Computed values

Compound  Space group  Case  experimental value  Functional  Remark  Result
Hf3Ti2N5  #71  -  -  PBEsol  -  computed band gap 0.00 eV
Co2PdFe  #11  ε_biax = -2.25% in the (001) plane  -  LDA  -  net magnetic moment μ 1.53 Bohr magnetons per atom
SnGeO4  #88  -  -  HSE06@PBE  -  computed direct band gap 2.584 eV
HfZrN2  P-3m1  -  -  r2SCAN  -  volume 11.8 Å^3/atom
K2NiO2  #139  ε_biax = -2.4% in the (001) plane  unstrained K2NiO2 (I4/mmm): volume 20.06 Å³/atom (diffraction)  SevenNet-l3i5 (machine-learned potential)  -  volume 20.0 Å^3/atom
MgZn2O3  #186  same cell size and shape as CdZn2O3  -  MACE-MPA-0 (machine-learned potential)  -  G_H 42.27 GPa; E_Hill 104.4 GPa; elastic stiffness constant C11 128.3 GPa; elastic stiffness constant C12 44.48 GPa; elastic stiffness constant C13 27.01 GPa; elastic stiffness constant C33 136.6 GPa
SiC  R-3m  -1.6% uniaxial strain along [11-20]  -  AM05  -  E_strain 3.950 meV per atom; σ (uniaxial, tension positive) -7.250 GPa
NaInGeS4  #173  at p = 2 GPa  -  LDA  doubtful  hole effective mass (harmonic mean over directions) 1.495 m_0
Hg4ZnTe5  I-4m2  +1.5% biaxial strain in the (110) plane  -  PBE  -  perpendicular strain ε_⊥ along the (110) normal -1.959 %
Pd8Ge3Si  Pmm2  at 16 GPa  -  r2SCAN  -  longest Pd bond length in the first coordination shell 2.823 Å; volume change -7.680 %
LuLaFe4  #216  -  -  r2SCAN+rVV10  -  D(E) averaged from about 0.2 eV below to about 0.2 eV above E_F 0.707 states/eV per atom; spin polarization near the Fermi level -77.96 %; maximum atom-resolved spin moment 2.431 μ_B
TiC2O6  #21  -  -  r2SCAN  -  min. optical phonon freq. at Γ (imag. as negative) -108.2 cm^-1
Nb3Sn  Pm-3m  at 3 GPa  Nb3Sn (Pm-3n) at ambient pressure: volume 18.42 Å³/atom (diffraction)  r2SCAN  -  volume 18.4 Å^3/atom
anatase (titanium(IV) oxide)  -  at p = 12 GPa  TiO2 (I41/amd) at ambient pressure: volume 12.01 Å³/atom (diffraction)  rSCAN  -  volume 10.8 Å^3/atom
Ta3NbC4  #65  -  -  LDA  doubtful: it includes the strain energy of another functional's geometry  relative energy E_rel (reference: I4/mmm ordering) -0.585 meV per atom
PbSiGe2  #115  -1% uniaxial deformation along [110]  -  revPBE  -  D(E) averaged from about 0.4 eV below to about 0.4 eV above E_F 0.114 states/eV per atom